DFT results

We ran GGA-PBE on ordered W0.5Mo0.5O3 (No. 99) (at a pressure of 6 GPa) (remark: without LO-TO splitting) and found that its highest zone-center phonon frequency is 1025 cm-1.
We ran r2SCAN+rVV10 on 2H-aluminum phosphide (remark: without LO-TO splitting) and found that its highest zone-center phonon frequency is 442 cm-1.
We ran optB86b-vdW on TaAl (No. 187) (remark: without LO-TO splitting) and found that its highest zone-center phonon frequency is 332 cm-1.
We ran MACE-MPA-0+D3(BJ) (machine-learned potential) on SnZnGe2N4 (No. 8) (remark: without LO-TO splitting) and found that its highest zone-center phonon frequency is 796 cm-1.
When ordered AlAs0.5Sb0.5 (No. 160) (under biaxial strain of +0.8% in the (10-10) plane) is calculated with GGA-PBE (remark: without LO-TO splitting), the highest zone-center phonon frequency is 340 cm-1.
When Ta2O5 (Pbam) (-3% biaxial strain in the (001) plane) is calculated with GGA-PBEsol (remark: without LO-TO splitting), the highest zone-center phonon frequency is 1034 cm-1.
When ordered Ge0.5Si0.5O2 (No. 119) (with the lattice vectors of SnSiO4) is calculated with SevenNet-0 (machine-learned potential) (remark: without LO-TO splitting), the highest zone-center phonon frequency is 745 cm-1.
When B2 CoGa (Pm-3m) (-3.6% uniaxial strain along [110], other dimensions held) is calculated with AM05 (remark: without LO-TO splitting), the highest zone-center phonon frequency is 305 cm-1.
We ran Stillinger-Weber (force field) on wurtzite cadmium sulfide (No. 186) (under biaxial strain of -1.6% in the (0001) plane) (remark: without LO-TO splitting) and found that its highest zone-center phonon frequency is 391 cm-1. Measurements on CdS (F-43m) find a highest zone-centre phonon of 246 cm⁻¹ (film, 4.1 nm, 100 K, in situ resonant Raman).
When lithium scandium tetrafluoride (LiScF4) (No. 166) is calculated with GGA-PBE (remark: without LO-TO splitting), the highest zone-center phonon frequency is 478 cm-1.
When gamma titanium aluminide (uniaxial strain ∥ [100]: -2%) is calculated with EAM (force field) (remark: without LO-TO splitting), the highest zone-center phonon frequency is 414 cm-1.
When ordered AlAs0.75Sb0.25 (No. 25) (under biaxial strain of -2.4% in the (100) plane) is calculated with DFT-LDA (remark: without LO-TO splitting), the highest zone-center phonon frequency is 389 cm-1.
When CaF2-type cobalt disilicide is calculated with r²SCAN (remark: without LO-TO splitting), the highest zone-center phonon frequency is 348 cm-1.
We ran GGA-PBEsol on hcp copper (remark: without LO-TO splitting) and found that its highest zone-center phonon frequency is 260 cm-1.
We ran PET-MAD-S 1.6 (machine-learned potential) on cubic niobium carbide (at a pressure of 4.5 GPa) (remark: without LO-TO splitting) and found that its highest zone-center phonon frequency is 429 cm-1. Experiment gives NbC (Fm-3m) at ambient pressure a zone-centre TO phonon of 17 THz (zone-centre optical mode, TO and LO not distinguished).
When In4GaAl2Sb7 (No. 160) is calculated with MACE-MPA-0 (machine-learned potential) (remark: without LO-TO splitting), the highest zone-center phonon frequency is 282 cm-1.
We ran SevenNet-0 (machine-learned potential) on InGa3As3Sb (No. 38) (+3% [010]/[100] shear strain) (remark: without LO-TO splitting) and found that its highest zone-center phonon frequency is 210 cm-1.
When Y2ScAlN4 (No. 10) is calculated with PET-OMAD-S+D3(BJ) (machine-learned potential) (remark: without LO-TO splitting), the highest zone-center phonon frequency is 665 cm-1.
We ran PBEsol+D3(BJ) on HgZn3Se2Te2 (No. 156) (remark: without LO-TO splitting) and found that its highest zone-center phonon frequency is 235 cm-1.
We ran SevenNet-0 (machine-learned potential) on W2MoO9 (No. 65) (remark: without LO-TO splitting) and found that its highest zone-center phonon frequency is 935 cm-1.
We ran PET-OMat-S (machine-learned potential) on RuNiAl2 (No. 123) (uniaxial strain ∥ [100]: -1%) (remark: without LO-TO splitting) and found that its highest zone-center phonon frequency is 377 cm-1.
We ran PBE+D3(BJ) on AgO4I (I-42m) (remark: without LO-TO splitting) and found that its highest zone-center phonon frequency is 761 cm-1.
We ran PBEsol+D3(BJ) on CuGaSTe (No. 160) (uniaxial strain ∥ [0001]: +2%) (remark: without LO-TO splitting) and found that its highest zone-center phonon frequency is 383 cm-1.
We ran GGA-PBE on CdSiN2 (No. 160) (at a pressure of 16 GPa) (remark: without LO-TO splitting) and found that its highest zone-center phonon frequency is 1129 cm-1.